YbCuBi (P63mc): theory against experiment

### Lattice constant a
| source | value | notes |
|---|---|---|
| r2SCAN | 4.608 Å | calculated |
| expt. | 4.582 Å | single crystal, 295 K, single-crystal X-ray diffraction |
| expt. | 4.582 Å | single crystal, 193 K, single-crystal X-ray diffraction |

### Lattice constant c
| source | value | notes |
|---|---|---|
| r2SCAN | 7.543 Å | calculated |
| expt. | 7.811 Å | single crystal, 193 K, single-crystal X-ray diffraction |
| expt. | 7.857 Å | powder XRD |
| expt. | 7.86 Å | single crystal, 295 K, single-crystal X-ray diffraction |